Computed values

Within optB86b-vdW, YAg (space group Pm-3m) is found to have a cell volume per atom of 23.4 A^3/atom. As measured, it has a volume of 23.52 Å³/atom (diffraction). Within vdW-DF-cx, BaB₆ (space group Pm3̄m, No. 221) is found to have a cell volume per atom of 11.0 A^3/atom. In the lab, it shows a volume of 11.11 Å³/atom (diffraction). PdSe (space group P4₂/mbc, No. 135) was studied in r2SCAN-L, where its cell volume per atom equals 20.5 A^3/atom. Measurements on it find a volume of 19.50 Å³/atom (153 K, diffraction). CsCdAuS₂ (space group Cmme, No. 67) was studied in DFT-HSE06, where its cell volume per atom equals 29.7 A^3/atom. Experiment gives it a volume of 27.93 Å³/atom (diffraction).